Q: What does r2SCAN+D3(BJ)-ATM give for β-RuP4 [P-1]?
A: The atomic volume is 15.5 A^3/atom.
In the lab, RuP4 (P-1) shows a volume of 15.44 Å³/atom (diffraction).

Task: estimate the HISS result for cubic perovskite FeSrO3 [Pm-3m] (+4.5% axial strain in the [001] direction).
Answer: atomic volume 11.4 A^3/atom